First-principles data

## 19H-silicon carbide (P3m1)
Tersoff (force field) results
volume: 9.8 Å³/atom
observed: volume = 10.34 Å³/atom (diffraction)

## trigonal Ti₂VS₄Se₂ (P3m1), under biaxial strain of -3% in the (0001) plane
PBE+D3(BJ) results
strain normal to the (0001) plane: 2.329 %